At the DFT-HSE06 level, Sc₂MoO₆ in I4̄2m, no. 121 shows a V/N of 12.1 Å³/atom.
According to PET-OMAD-S (machine-learned potential), Cd₂Hg₈Se₃STe₆ in Pm, no. 6 has a V/N of 31.8 Å³/atom.
According to DFT-r2SCAN, Mg₂CdHg₂Te₅ in C222, no. 21 has a V/N of 34.7 Å³/atom.
At the optB88-vdW level, Ba3BiAs4 in Immm (+2.25% uniaxial strain along [001]) shows a V/N of 35.2 Å³/atom.
At the DFT-PBEsol level, rock-salt barium oxide in Fm3̄m, no. 225 shows a V/N of 20.9 Å³/atom.
According to PET-OMat-S (machine-learned potential), C4H7BrINTe2 in Cc (-1% uniaxial strain along [001]) has a V/N of 18.3 Å³/atom.
According to PET-OMAD-S (machine-learned potential), HfFeAl₅ in P4/mmm, no. 123 (at 10 GPa) has a V/N of 14.6 Å³/atom.
At the DFT-PBEsol level, Sn₆SiGe₃ in Imm2, no. 44 (at 1 GPa) shows a V/N of 28.9 Å³/atom.
According to BEEF-vdW, Au₃Cd in I4/mmm, no. 139 (+1% uniaxial strain along [110]) has a V/N of 19.3 Å³/atom. As measured, unstrained Au3Cd (P4/mmm) has a volume of 17.46 Å³/atom (diffraction).
At the DFT-PBEsol level, Cs₄Ca₂Cl₄IBr₃ in Amm2, no. 38 (-1% uniaxial strain along [010]) shows a V/N of 37.0 Å³/atom.
According to r2SCAN+D3(BJ), titanium dichloride in Fmm2, no. 42 (+0.5% biaxial strain in the (010) plane) has a V/N of 19.3 Å³/atom.
According to MACE-MPA-0 (machine-learned potential), Fe3Co4Si in Cmmm has a V/N of 11.3 Å³/atom.
According to DFT-r2SCAN, LaScSb in I4/mmm, no. 139 has a V/N of 28.9 Å³/atom.
At the DFT-r2SCAN level, 2H-copper aluminum oxide (+1.6% uniaxial strain along [11-20]) shows a V/N of 10.0 Å³/atom. When unstrained CuAlO2 (P63/mmc) is measured, the volume is 9.99 Å³/atom (diffraction).
According to MACE-MPA-0 (machine-learned potential), Nb₁₂MoW₃ in I4/mmm, no. 139 (-1% biaxial strain in the (001) plane) has a V/N of 17.4 Å³/atom.
At the DFT-PBEsol level, CaFeIrGe₂ in I4̄m2, no. 119 (+0.75% biaxial strain in the (100) plane) shows a V/N of 17.0 Å³/atom.